DFT results

[evGW@r²SCAN] CdS (space group P63mc): theoretical band-gap energy = 2.33 eV [observed: CdS (phase not stated): band gap = 2.42 eV (direct, bulk)]
[rVV10] Mg4IrCuSn2 (space group P-6m2): theoretical band-gap energy = 0.00 eV
[HSEsol] In3GaP3Sb (space group Cm): theoretical band-gap energy = 0.18 eV
[PBEsol+DMFT] YRhIn2 (space group Cmcm): theoretical band-gap energy = 0.00 eV
[r²SCAN-L] Zn8SO7 (space group P3m1): theoretical band-gap energy = 0.91 eV
[HISS] Li2LaScTe4 (space group P2/m): theoretical band-gap energy = 1.77 eV
[HSEsol] Hf2CuGe (space group P4/mmm): theoretical band-gap energy = 0.00 eV
[HSE03] Zn5Ge (space group C2/m): theoretical band-gap energy = 0.00 eV
[DD-RSH-CAM] Sc5GaN6 (space group Pmmm), using the Sc5InN6 cell parameters: theoretical band-gap energy = 1.58 eV
[HSE06] Ca2MgAl3 (space group R-3m): theoretical band-gap energy = 0.00 eV
[r2SCAN] NbNi2Al (space group P4/mmm), using the NbPd2Al cell parameters: theoretical band-gap energy = 0.00 eV [observed: unstrained NbNi2Al (Heusler, Fm-3m): band gap = 0 eV (a metal, no gap)]
[HSE06] SrPd2Al3 (space group P6/mmm), using the SrCu2Al3 cell parameters: theoretical band-gap energy = 0.00 eV
[HSE06] SrLaRh2N2 (space group P-4m2): theoretical band-gap energy = 0.00 eV
[LDA] AuInAg2 (space group P4mm), using the AuInSn2 cell parameters: theoretical band-gap energy = 0.00 eV
[SCAN0] Ga3AlP4 (space group Pmm2): theoretical band-gap energy = 3.07 eV
[HSE06] HgIn2Se4 (space group P-42m): theoretical band-gap energy = 1.47 eV [observed: HgIn2Se4 (I-4): band gap = 1.58 eV (experimental column of Table 2)]
[vdW-DF-cx] LaCuAl6 (space group P4/mmm): theoretical band-gap energy = 0.00 eV
[HSE06] In4SnO8 (space group C2/m): theoretical band-gap energy = 2.73 eV
[HISS] Si3Ge2Sn (space group Imm2): theoretical band-gap energy = 1.04 eV
[GLLB-SC] Al2PAs (space group Pmc21): theoretical band-gap energy = 2.89 eV
[PBEsol+DMFT] BaSrNb2O6 (space group Fm-3m), under 7.5 GPa pressure: theoretical band-gap energy = 0.00 eV
[HSE06+D3] Sr2SI2 (space group R-3m): theoretical band-gap energy = 3.97 eV
[LDA] Ti2SnSSe5 (space group P3m1), using the Hf2SnSSe5 cell parameters (remark: doubtful: the gap is so narrow that the bands may be crossed or inverted): theoretical band-gap energy = 0.05 eV
[HSE12s] Cu2CoSiS4 (space group Pc) (remark: not the ground state): theoretical band-gap energy = 2.90 eV